Ca2Rh3Mg (R-3m, rhombohedral); hybrid DFT (HSE06); C33 161.5 GPa; C44 25.20 GPa; Poisson's ratio (Hill) 0.333; vL (polycrystal) 4.834 km/s; speed of sound (shear waves, polycrystal) 2.421 km/s; Debye temperature from elastic constants 305.8 K
PbCl4 (I-42m, tetragonal); PET-OMat-S+D3(BJ) (machine-learned potential); atomic volume 31.4 Å³/atom [observed: PbCl4 (C2/c): volume = 30.40 Å³/atom (150 K, diffraction)]
bromellite (BeO); evGW0@r2SCAN; computed bandgap 11.21 eV [observed: band gap = 10.6 eV]
Ba4PCl5 (Immm); MACE-MPA-0 (machine-learned potential); Voigt–Reuss–Hill shear modulus 12.10 GPa; aggregate Young's modulus Y (VRH) 31.33 GPa; Poisson's ratio (Hill) 0.295; vL (polycrystal) 3.475 km/s; speed of sound (shear waves, polycrystal) 1.875 km/s; Debye temperature from elastic constants 187.8 K
Y2Mn2FeCoGe4 (C222, orthorhombic); HISS; magnetization M 1.24 μB/atom
Ca2H2BrI (P4mm, tetragonal); r2SCAN+D3(BJ) (remark: without LO-TO splitting); maximum zone-center phonon frequency (no LO-TO splitting) 1015 cm^-1
KAuCl2 (P6_3/mmc, hexagonal); hybrid DFT (HSE06); computed direct gap Eg,dir 4.945 eV
Co2NiIn3 (C2/m, monoclinic); DFT (r2SCAN); K0 126 GPa
VMo4 (R-3m, rhombohedral); PET-OMat-S (machine-learned potential) (remark: without LO-TO splitting); maximum zone-center phonon frequency (no LO-TO splitting) 252 cm^-1
GaAl6N3As4 (R3m, rhombohedral); DFT (r2SCAN); atomic volume 17.2 Å³/atom
Ti2CuAl3 (P2/m, monoclinic); EAM (force field) (remark: doubtful: it relaxed to a cell whose proportions differ from the given one's by over 8%); highest Gamma-point phonon wavenumber of the calculated cell 322.9 cm^-1
Hf3WO8 (Immm, orthorhombic); r2SCAN+D3(BJ)-ATM; atomic volume 12.2 Å³/atom
Ga3AlP2Sb2 (Cmm2, orthorhombic), +1.5% [001] uniaxial strain; SevenNet-0 (machine-learned potential); lowest optical phonon frequency at Γ (imaginary shown as negative) 62.83 cm^-1
CrS (P6_3/mmc, hexagonal), in the CrSe lattice; r2SCAN+rVV10; density of states N(E) averaged over approximately EF ± 0.2 eV 0.434 states/eV per atom; Fermi velocity averaged over the Fermi surface 2.829 10⁵ m/s; spin polarization ratio near the Fermi energy 100 %; largest atomic spin magnetic moment 3.856 Bohr magnetons [observed: unstrained CrS (monoclinic, C2/c): ordered moment = 3.4 μB (for Cr, neutron diffraction)]
Ra2LuBiO6 (Fm-3m); DFT (r2SCAN); electron effective mass 0.29 mₑ
K2PbSe2O8 (R-3m, rhombohedral); DFT (r2SCAN); mean clamped-ion dielectric constant 3.078; polarization-averaged long-wavelength refractive index 1.754; birefringence n∥ − n⊥ relative to the optic axis -0.101
MgNi2Al (P4/mmm), on the lattice of MgPt2Al; r2SCAN+rVV10; basal-plane ρλ 9.762 10⁻¹⁶ Ω m²; ρ × λ parallel to the c axis 11.30 10⁻¹⁶ Ω m²
Cu3InAl2 (P4/mmm); PET-OMat-S (machine-learned potential); ΔEf -0.06 eV per atom
NaH2N (P-421m), -0.5% biaxial strain in the (001) plane; PBEsol+D3(BJ); lowest optical phonon frequency at Γ (imaginary shown as negative) 159.9 cm^-1
TlMgGaI2Br4 (C2); AM05; electron effective mass 0.88 mₑ
Y3SnC (Pm-3m, cubic); HISS; computed bandgap 0.00 eV
Sn2PbSiO8 (Imm2, orthorhombic); hybrid DFT (HSE06); computed bandgap 2.21 eV
Zn4OTe3 (P-43m, cubic), ε_biax = +3% in the (001) plane; hybrid DFT (HSE06) (remark: doubtful); computed bandgap 0.38 eV
Pd5Pb (C2/m, monoclinic); PET-MAD-S 1.6 (machine-learned potential); lowest optical phonon frequency at Γ (imaginary shown as negative) 75.87 cm^-1
Nb3W5 (Cmmm, orthorhombic); DFT (PBEsol); density of states N(E) averaged over approximately EF ± 0.2 eV 0.456 states/eV per atom
ScAgSSe (Cm), -3% biaxial strain in the (010) plane; optPBE-vdW; atomic volume 20.6 Å³/atom
LaTaAs (P4/nmm, tetragonal), in the LaZrAs lattice; DFT (PBEsol); density of states N(E) averaged over approximately EF ± 0.2 eV 1.062 states/eV per atom; ħω_p (directional average) 3.490 eV; intraband plasma energy for polarisation parallel to the basal plane 3.800 eV; c-axis unscreened plasma energy 2.767 eV; orientation-averaged ρλ product 13.31 10⁻¹⁶ Ω m²; basal-plane ρλ 11.16 10⁻¹⁶ Ω m²
MgAg2SiSe4 (I-42m, tetragonal), +3% [001] uniaxial strain, lateral dimensions fixed; r2SCAN+SOC; strain energy per atom 4.748 meV/atom; uniaxial stress (+ tensile, − compressive) 1.983 GPa
Ti2NbAl3 (P-3m1); WC; density of states N(E) averaged over approximately EF ± 0.2 eV 0.671 states/eV per atom
W3Nb (Pmm2, orthorhombic); DFT (PBEsol); atomic volume 16.4 Å³/atom
Ba2MnO3 (Immm, orthorhombic); HSEsol; computed bandgap 0.00 eV
Nb3W2Mo2 (R-3m, rhombohedral); DFT (PBEsol); density of states N(E) averaged over approximately EF ± 0.2 eV 0.525 states/eV per atom; Voigt–Reuss–Hill shear modulus 98.96 GPa; aggregate Young's modulus Y (VRH) 262.4 GPa; C11 376.3 GPa; C12 177.9 GPa; C13 198.2 GPa